First-principles data

InSbSe3 (P3m1) by HSE06+D3(BJ) → calculated band gap 0.80 eV; vs measured: InSbSe3 (Pnma): band gap 0.92 eV (optical measurement)
Pd4TiSc3 (I4/mmm) by rMS-RPBEl (remark: doubtful: it includes the strain energy of another functional's geometry) → energy of formation -0.81 eV/atom
Sn (Cmcm) by TM → density of states within about 0.4 eV of the Fermi level 0.497 states/eV per atom
Fe3Mn (R-3m), under uniaxial strain of +1.2% in the [0001] direction by MEAM (force field) → energy relative to the unstrained cell 1.453 meV/atom, uniaxial stress, positive in tension 3.229 GPa